Task: estimate the r²SCAN result for Be2 S5 Zn3 (R3m).
Answer: formation energy -1.03 eV atom⁻¹

Q: What does r²SCAN+rVV10 give for In1 N1 V3 (Cmcm) (remark: doubtful: it includes the strain energy of another functional's geometry)?
A: The formation energy is -0.58 eV atom⁻¹.

Q: What does PBEsol+D3(BJ) give for Cu3 Na2 P2 Rb1 (R-3m)?
A: The formation energy is -0.30 eV atom⁻¹.

Q: What does GGA-PBEsol give for Pt10 Ta1 Ti1 (C2/m)?
A: The formation energy is -0.59 eV atom⁻¹.

Task: estimate the GGA-PBEsol result for Al5PtCo2 (I4/mmm).
Answer: formation energy -0.55 eV atom⁻¹

Task: estimate the LDA result for Pb4 S3 Se1 (Amm2) (remark: doubtful: it includes the strain energy of another functional's geometry).
Answer: formation energy -0.54 eV atom⁻¹

Q: What does HSE give for KAlSnPbO6 (R3)?
A: The formation energy is -1.69 eV atom⁻¹.

Task: estimate the GGA-PBEsol result for Ba1 La2 O6 Sn1 (R-3).
Answer: formation energy -2.76 eV atom⁻¹

Task: estimate the BEEF-vdW result for O4 Ru1 W1 (Cmmm).
Answer: formation energy -1.52 eV atom⁻¹

Q: What does PET-OMat-S+D3(BJ) (machine-learned potential) give for C16 Cl8 N2 (P-1)?
A: The formation energy is 0.01 eV atom⁻¹.

Q: What does LDA give for Cd1 Pb5 S8 Sn2 (Cm) (remark: doubtful: it includes the strain energy of another functional's geometry)?
A: The formation energy is -0.70 eV atom⁻¹.

Task: estimate the r²SCAN result for Ba2 Cd1 H6 (I4/mmm).
Answer: formation energy -0.43 eV atom⁻¹

Q: What does r²SCAN give for Pd1 Ru3 Zr8 (P4/mmm)?
A: The formation energy is -0.46 eV atom⁻¹.

Q: What does GAM give for Ca1 F6 Tc1 (R-3)?
A: The formation energy is -2.68 eV atom⁻¹.

Q: What does HSE give for Hg3 Pb1 Se3 Te1 (Pmm2)?
A: The formation energy is -0.31 eV atom⁻¹.

Task: estimate the r²SCAN result for Hg5ZnSe3Te3 (P3m1).
Answer: formation energy -0.27 eV atom⁻¹

Task: estimate the WC result for Cd2 Mn1 N4 P1 (Fmm2) (remark: doubtful: it includes the strain energy of another functional's geometry).
Answer: formation energy -0.33 eV atom⁻¹

Task: estimate the PET-OMat-S (machine-learned potential) result for Ca2 Ni1 Si3 (P-62m).
Answer: formation energy -0.47 eV atom⁻¹

Q: What does r²SCAN+rVV10 give for CrMg3 (I4/mmm) (remark: doubtful: it includes the strain energy of another functional's geometry)?
A: The formation energy is 0.18 eV atom⁻¹.

Task: estimate the WC result for cubic barium silicide (remark: doubtful: it includes the strain energy of another functional's geometry).
Answer: formation energy -0.42 eV atom⁻¹
When BaSi2 (Pnma) is measured, the formation enthalpy is -140 kJ/mol (powder, Knudsen effusion vapour pressures).

Task: estimate the r²SCAN result for Mg3Y4Ag (P4/mmm).
Answer: formation energy -0.18 eV atom⁻¹

Task: estimate the PET-OMat-S (machine-learned potential) result for CdHg2Zn2Se5 (R3m).
Answer: formation energy -0.46 eV atom⁻¹

Q: What does GGA-PBEsol give for Fe2 O6 Pb1 Zr1 (R32) (remark: doubtful)?
A: The formation energy is -1.71 eV atom⁻¹.

Task: estimate the SevenNet-0 (machine-learned potential) result for Eu1 Ga1 Ge1 (P6_3/mmc).
Answer: formation energy -0.63 eV atom⁻¹

Q: What does r²SCAN give for Cu1 Ge4 (P3_121)?
A: The formation energy is 0.32 eV atom⁻¹.

Task: estimate the PET-OMat-S (machine-learned potential) result for Mo1 N2 Ti1 (P6_3/mmc).
Answer: formation energy -1.05 eV atom⁻¹

Q: What does SevenNet-l3i5 (machine-learned potential) give for Lu1 O6 Ru1 Sr2 (P4/mmm) (remark: not the ground state)?
A: The formation energy is -2.31 eV atom⁻¹.

Task: estimate the SCAN+rVV10 result for C10H16N2O3Se4 (C2/c).
Answer: formation energy -0.14 eV atom⁻¹

Task: estimate the GGA-PBEsol result for Cd1 Sb2 Sn1 (Amm2).
Answer: formation energy 0.05 eV atom⁻¹

Task: estimate the MACE-MPA-0 (machine-learned potential) result for Cu2 Pu1 Si2 (I4/mmm).
Answer: formation energy -0.45 eV atom⁻¹

Task: estimate the PET-OMat-S (machine-learned potential) result for Y4Sb3Bi (P2/c).
Answer: formation energy -1.09 eV atom⁻¹

Task: estimate the PBEsol+D3(BJ) result for Bi1 Si1 Te3 (R-3).
Answer: formation energy -0.15 eV atom⁻¹